Simulation summary

Ca$_3$PbPd$_6$Sn$_2$ in #12
functional: r2SCAN
incompressibility: 49 GPa

Ca2CdH6 in Fm-3m
functional: PBEsol
remark: doubtful: the gap is so narrow that the bands may be inverted
m$_h$* (harmonic average over directions): 0.169 m₀

LaMg$_2$Pt$_2$ in #123
functional: MACE-MPA-0 (machine-learned potential)
shear modulus (VRH average): 18.91 GPa
VRH-averaged elastic modulus E: 52.47 GPa
single-crystal elastic constant C11: 108.8 GPa
single-crystal elastic constant C12: 51.27 GPa
single-crystal elastic constant C13: 70.54 GPa
single-crystal elastic constant C33: 96.75 GPa

InGaAl2Sb3As in Cm
functional: PBEsol
electron effective mass m*: 0.12 m₀

K3AuS2 in R-3c
functional: r2SCAN
electron effective mass m*: 0.54 m₀

Ag2CdVTe4 in I-42m, -1.5% uniaxial strain along [001]
functional: PBEsol+SOC
density of states N(E) averaged over approximately E$_F$ ± 0.2 eV: 0.408 states/eV per atom
maximum spin magnetic moment on a single atom: 1.293 μB
largest absolute orbital contribution to an atom's magnetic moment: 0.024 μB

MoPt$_2$W in #123
functional: SOGGA
remark: without LO-TO splitting
highest Γ-point phonon frequency: 228 cm-1

CaGa$_3$ in #221
functional: HSE06
ΔE$_f$: -0.26 eV per atom

Cd4HgZnTe6 in P3m1
functional: r2SCAN+SOC
volume per atom: 34.1 Å^3/atom

ZrSi$_2$ (zirconium disilicide) in #191
functional: LDA
remark: doubtful: it includes the strain energy of another functional's geometry
total energy with respect to the Cmcm structure: 373.0 meV per atom

HfV2Rh9 in P-3m1, +1.6% biaxial strain in the (0001) plane
functional: r2SCAN
calculated band gap E$_g$: 0.00 eV

AcAg$_2$BS$_4$ in #23
functional: r2SCAN
m$_h$* (harmonic average over directions): 0.463 m₀

AlInLi$_2$S$_2$Se$_2$ in #5
functional: MACE-MPA-0 (machine-learned potential)
volume per atom: 23.2 Å^3/atom

Na3As-type lithium phosphide, at a pressure of 9 GPa
functional: PBEsol
lowest zone-centre optic mode frequency (negative when imaginary): 136.1 cm-1

InSSiTe$_2$ in #5
functional: r2SCAN+D3(BJ)
lowest zone-centre optic mode frequency (negative when imaginary): 41.58 cm-1

Mg$_3$Se$_2$Te$_3$Zn$_2$ in #44, keeping the Cd$_3$Zn$_2$Se$_2$Te$_3$ lattice
functional: r2SCAN
remark: without LO-TO splitting
highest Γ-point phonon frequency: 303 cm-1

ZrPt8 in I4/mmm
functional: PBEsol
density of states N(E) averaged over approximately E$_F$ ± 0.2 eV: 0.909 states/eV per atom

CrMoNb in #74
functional: PBEsol
longitudinal wave velocity of the polycrystalline aggregate: 5.863 km/s
transverse acoustic velocity v$_T$ in polycrystalline form: 2.331 km/s
θ$_D$ from the mean sound velocity: 317.8 K

GeSi3 in I-42d, -1.5% uniaxial strain along [100]
functional: Tersoff (force field)
energy difference ΔE with respect to the unstrained lattice: 1.437 meV per atom
uniaxial stress σ (positive in tension): -1.466 GPa

GaNb$_6$Rh in #200
functional: PBEsol
remark: doubtful
intrinsic resistivity at 300 K: 137.4 μΩ cm

Mn$_2$NbTa in #123, keeping the HfNbMn$_2$ lattice
functional: PBEsol
calculated band gap E$_g$: 0.00 eV

NbS in P-6m2
functional: PBEsol+DMFT
highest long-lived on-site d-electron moment in the paramagnetic (PM) phase: 0.112 μB
largest instantaneous d-shell magnetic moment: 1.718 μB
quasiparticle mass enhancement factor m*/m$_b$: 1.117

ZnO (zinc oxide) in #156, -1.2% isotropic strain within the (0001) plane
functional: GW (G0W0 from HSE06)
calculated E$_g$ (direct): 2.982 eV
measured: unstrained ZnO (hexagonal, P63mc): band gap 3.3 eV

CdNa$_2$P$_2$Zn in #187
functional: PBEsol
remark: doubtful: the gap is so narrow that the bands may be inverted
electron effective mass m*: 0.07 m₀

InN$_2$Sc in #160
functional: vdW-DF-cx
electron effective mass m*: 0.21 m₀

Au$_2$BaSe$_4$Si in #23
functional: HSE06
electron effective mass m*: 0.27 m₀

Ca2Ge in Fm-3m
functional: PBEsol
volume per atom: 30.0 Å^3/atom
measured: Ca2Ge (P63mc): volume 31.39 Å³/atom (diffraction)

Pb$_2$SeSnTe$_2$ in #5
functional: PBEsol
remark: doubtful: it relaxed to a cell whose proportions differ from the given one's by over 8%
volume per atom: 30.9 Å^3/atom

Cu$_3$SiZr$_2$ in #166, keeping the Zr$_2$Rh$_3$Si lattice
functional: PBEsol
net magnetization: 0.31 μB/atom

Cd$_2$Cu$_4$S$_3$Se$_3$ in #156
functional: PET-MAD-S 1.6 (machine-learned potential)
lowest zone-centre optic mode frequency (negative when imaginary): 23.05 cm-1

t-hafnium oxide, +1% strain applied along the [110] axis
functional: r2SCAN
volume per atom: 11.2 Å^3/atom
measured: unstrained HfO2 (P21/c): volume 11.53 Å³/atom (diffraction)

Pd$_7$Ti in #225, -1.5% isotropic strain within the (001) plane
functional: HISS
density of states N(E) averaged over approximately E$_F$ ± 0.2 eV: 0.483 states/eV per atom
energy difference ΔE with respect to the unstrained lattice: 4.587 meV per atom
average in-plane stress (tensile positive): -3.199 GPa